DFT results

formula & space group & system & functional & remark & result & observed \\
\hline
Bi2YO4Cl & P4/mmm & Cd-on-Bi substitution, x_Cd = 25% & r2SCAN & - & largest spin moment on one atom 0.163 μB & - \\
ilmenite TiNiO3 & R-3 & - & PBEsol & - & largest spin moment on one atom 1.486 μB & ordered moment = 2.2 μB (trigonal, for Ni, 4.2 K) \\
NiCo2Cl5Br & Cm & - & vdW-DF2 & - & largest spin moment on one atom 2.548 μB & - \\
rock-salt ZnO & - & neutral Zn vacancy, supercell of 54 atoms & r2SCAN & - & largest spin moment on one atom 0.092 μB & - \\
GeCrTe3 & R-3 & atomically thin sheet, layer count 1 & rev-vdW-DF2 & - & largest spin moment on one atom 3.012 μB & - \\
ordered Sn0.25Ge0.25Si0.5CrSe3 & - & atomically thin sheet & PBE & - & largest spin moment on one atom 2.868 μB; energy of mixing from GeCr2SiSe6 and SnCr2SiSe6 as such sheets 1.067 meV/atom & - \\
ordered Sn0.5Si0.5O2 & P-421m & N-on-O substitution (4-fold site), x_N = 12.5% & PBEsol & doubtful & largest spin moment on one atom 0.472 μB & - \\
CuNi3 & Pm-3m & (111) surface, 10.1 Å film & PBEsol & - & largest spin moment on one atom 0.562 μB & - \\
hexagonal Gd2O3(0001) slab & P-3m1 & film 11.7 angstroms in thickness & HSE06+D3(BJ) & - & largest spin moment on one atom 6.849 μB & - \\
VHf3O8 & C2/m & - & PW91 & - & largest spin moment on one atom 0.967 μB & - \\
ordered CuIn0.5Al0.5O2 & P-3m1 & neutral In vacancy, supercell of 32 atoms & PBEsol & - & largest spin moment on one atom 0.216 μB & - \\
K3As & P63/mmc & Ge-on-As substitution, substituted fraction x = 1/6 & HSE06 & - & largest spin moment on one atom 0.244 μB & - \\
thortveitite-type Cu2P2O7(110) slab & - & film 15.6 angstroms in thickness & r2SCAN & - & largest spin moment on one atom 0.733 μB & - \\
CeTe & - & (110)-cut slab, t ≈ 8 Å, outermost Ce atoms replaced with Bi & PBEsol & - & largest spin moment on one atom 0.507 μB & - \\
HfTiV2O8 & Pm & - & revTPSS & - & largest spin moment on one atom 0.955 μB & - \\
NiO & R-3m & - & WC & - & largest spin moment on one atom 1.323 μB & ordered moment = 1.94 μB (for Ni, 2 K, neutron powder diffraction) \\
ZnMnOS & P3m1 & - & LDA+U & - & largest spin moment on one atom 4.582 μB & - \\
CuCrS2 & R3m & (11-20) surface, 6.9 Å film & WC & - & largest spin moment on one atom 2.735 μB & - \\
orthorhombic perovskite MnCaO3(100) slab & - & film 5.3 angstroms in thickness & LAK & not the ground state & largest spin moment on one atom 2.776 μB & - \\
SnGeO4 & I41/a & In substituting for Ge, 25% In & PBE & - & largest spin moment on one atom 0.125 μB & - \\
AgNi & P4/mmm & - & PBEsol & - & largest spin moment on one atom 0.292 μB; Drude plasma energy (mean over directions) 5.686 eV; Drude plasma energy (in the basal plane) 5.830 eV; Drude plasma energy (along c) 5.387 eV; resistivity times mean free path, ρλ (mean over directions) 7.345 10⁻¹⁶ Ω m²; resistivity times mean free path, ρλ (in the basal plane) 6.804 10⁻¹⁶ Ω m² & - \\
NiMnNa4Cl8 & P2/m & - & PBE & - & largest spin moment on one atom 4.462 μB; energy of mixing from Na2MnCl4 and Na2NiCl4 in the Pbam structure 1.128 meV/atom & - \\
ordered Zn0.5Cd0.5Cr2S4 & F-43m & - & PBE & - & largest spin moment on one atom 2.909 μB; energy of mixing from ZnCr2S4 and CdCr2S4 in the Fd-3m structure 7.096 meV/atom & - \\
FeNaO2 & R-3m & - & r2SCAN & - & largest spin moment on one atom 3.858 μB & FeNaO2 (β, Pna21): ordered moment = 4.2 μB (for Fe, 290 K) \\
TiGd4O4Se4 & C2/m & Cl-on-Se substitution (6-fold site), x_Cl = 25% & r2SCAN & - & largest spin moment on one atom 6.855 μB & - \\
Ca3BN3 & P4/mmm & neutral N vacancy (5-fold site), supercell of 28 atoms & PBE & - & largest spin moment on one atom 0.078 μB & - \\
MnMgS2 & Pm & - & PBE & - & largest spin moment on one atom 4.181 μB & - \\
TaScO4 & I41md & W-on-Ta substitution, substituted fraction x = 1/6 & PBEsol & doubtful & largest spin moment on one atom 0.599 μB & - \\
MnBi2Se2Te2 & R-3m & sheet, 2 layers & LDA (VWN) & - & largest spin moment on one atom 4.200 μB & - \\
NaMnAs & P4/nmm & - & PBE & - & largest spin moment on one atom 3.428 μB & ordered moment = 4.01 μB (PbFCl type, for Mn, extrapolated to 0 K) \\
MnNi6O8 & R-3m & neutral Mn-on-Ni antisite (site 2 of 2), supercell of 30 atoms & PBE & - & largest spin moment on one atom 3.752 μB & - \\
Li2MnF6 & P42/mnm & neutral F vacancy (site 1 of 2), 36-atom cell & PBEsol & doubtful & largest spin moment on one atom 3.557 μB & - \\